crystal; space group; system; method; remark; result; measured
HfZrSe3Te; #156; -; hybrid DFT (HSE06); -; calculated energy gap 0.00 eV; -
Ta3Mg; P4/mmm; -; DFT (PBEsol); -; "C13 94.26 GPa; C33 132.1 GPa; C44 81.51 GPa; Poisson's ratio (Hill) 0.275; isotropic aggregate V_P 4.081 km/s; transverse elastic wave velocity in the polycrystal 2.274 km/s"; -
K2PtS2; #36; under 1 GPa pressure; DFT (r2SCAN); -; volume per atom 24.3 Å³ per atom; K2PtS2 (Immm) at ambient pressure: volume = 23.82 Å³/atom (diffraction)
Ta7Mo; #123; -; DFT (PBEsol); -; "lowest optical-branch frequency at the BZ center (negative for an imaginary mode) 101.9 cm⁻¹; phonon-induced electrical resistivity parallel to the basal plane at 300 K 13.46 uOhm cm; phonon contribution to the c-axis resistivity at 300 K 13.51 uOhm cm; EPC constant λ 0.795; mean free path l_e of conduction electrons at 300 K 3.950 nm"; -
LaZn3Ga; #107; -; DFT (r2SCAN); -; volume per atom 19.4 Å³ per atom; -
Rb2BiSbO4; #5; uniaxial [100] strain of -3%; DFT (r2SCAN); -; "lowest optical-branch frequency at the BZ center (negative for an imaginary mode) 56.36 cm⁻¹; ⟨ε_∞⟩ 3.583; static refractive index n(0) averaged over directions 1.893"; -
W2Mo2S7Se; #156; -1.5% isotropic strain within the (0001) plane; SCAN+rVV10; -; volume per atom 17.9 Å³ per atom; -
CaAg2; #74; -3% isotropic strain within the (010) plane; hybrid DFT (HSE06); -; volume per atom 23.1 Å³ per atom; unstrained CaAg2 (Imma): volume = 23.05 Å³/atom (diffraction)
WAg2Cu; #47; -; DFT (PBEsol); -; heat of formation 0.56 eV atom⁻¹; -
hcp Ag; -; -; DFT (r2SCAN); -; "mass per unit volume 10.33 g/cm³; average nearest-neighbor distance ⟨d_NN⟩ 2.901 Å; unit cell dimension a 2.909 Å; unit-cell parameter c 4.732 Å; average of the 12 shortest interatomic distances from the Ag site 2.905 Å"; "a = 2.93, c = 4.79 Å (diffraction); Ag (Fm-3m): density = 10490 kg/m³ (>99% pure)"
Ca2CN2BrI; Cm; -; DFT (r2SCAN); -; "mass per unit volume 3.250 g/cm³; average nearest-neighbor distance ⟨d_NN⟩ 2.100 Å; unit cell dimension a 9.219 Å; lattice constant b 4.072 Å; conventional-cell β 96.13 deg; average of the 3 shortest interatomic distances from the Ca site 2.458 Å"; -
TaFe2Rh; #139; -; vdW-DF-cx+SOC; -; "average DOS within approximately ±0.2 eV of the Fermi level 1.041 states/eV per atom; largest atomic spin magnetic moment 2.147 Bohr magnetons; maximum absolute m_orb over all atomic sites 0.055 Bohr magnetons"; -
SrCaSe6; P-4; -; DFT (PBEsol); -; "hole conductivity effective mass (directional harmonic mean) 1.748 mₑ; shear modulus (VRH average) 26.00 GPa; modulus of elasticity (Hill average) 65.04 GPa; C11 73.75 GPa; C12 43.26 GPa"; -
Sc4Ga7Si; #8; -; r2SCAN+D3(BJ); -; volume per atom 17.7 Å³ per atom; -
ordered SnS0.75Se0.25; #47; -; DFT-LDA; -; maximum zone-centre vibrational frequency of the computational cell 212.7 cm⁻¹; -
CsK2Rb2F5; C2/m; -3% uniaxial strain along [001], other dimensions held; DFT (PBEsol); without LO-TO splitting; highest-frequency Γ mode without LO–TO splitting 249 cm⁻¹; -
Zr2NiAs4; #115; -; DFT (r2SCAN); -; lowest optical-branch frequency at the BZ center (negative for an imaginary mode) 90.93 cm⁻¹; -
Y6Co4NiPd; #139; uniaxial [100] strain of +2.4%; DFT (r2SCAN); -; volume per atom 20.0 Å³ per atom; -
AlSe; #166; -; PBEsol0; -; calculated energy gap 2.58 eV; -
La3C2; #164; -; DFT (r2SCAN); -; "average DOS within approximately ±0.2 eV of the Fermi level 0.383 states/eV per atom; direction-averaged Drude plasma frequency 2.347 eV; free-carrier plasma energy in the ab plane 2.688 eV; c-axis unscreened plasma energy 1.439 eV; direction-averaged ρλ 33.77 10⁻¹⁶ Ω m²; in-plane ρλ product 26.05 10⁻¹⁶ Ω m²"; -
ordered Mg0.5Zn0.5I; #194; in the unit cell of MgHgI2; DFT (r2SCAN); -; "⟨ε_∞⟩ 3.692; static refractive index n(0) averaged over directions 1.921; extraordinary minus ordinary refractive index -0.199"; -
HfWMo2Te8; #5; -; SCAN+rVV10; doubtful: the cell and its end members may not have kept one structure; WMoTe4–HfMoTe4 mixing energy (Cmm2 endmembers as reference) 21.38 meV atom⁻¹; -
BaCaNi; #11; -; PBEsol+DMFT; -; "largest screened d-shell local moment in the paramagnetic phase 0.077 Bohr magnetons; highest instantaneous on-site magnetic moment of the d electrons 0.883 Bohr magnetons; quasiparticle mass renormalisation 1.139"; -
Pd3In; #221; -; DFT-LDA; -; volume per atom 15.2 Å³ per atom; -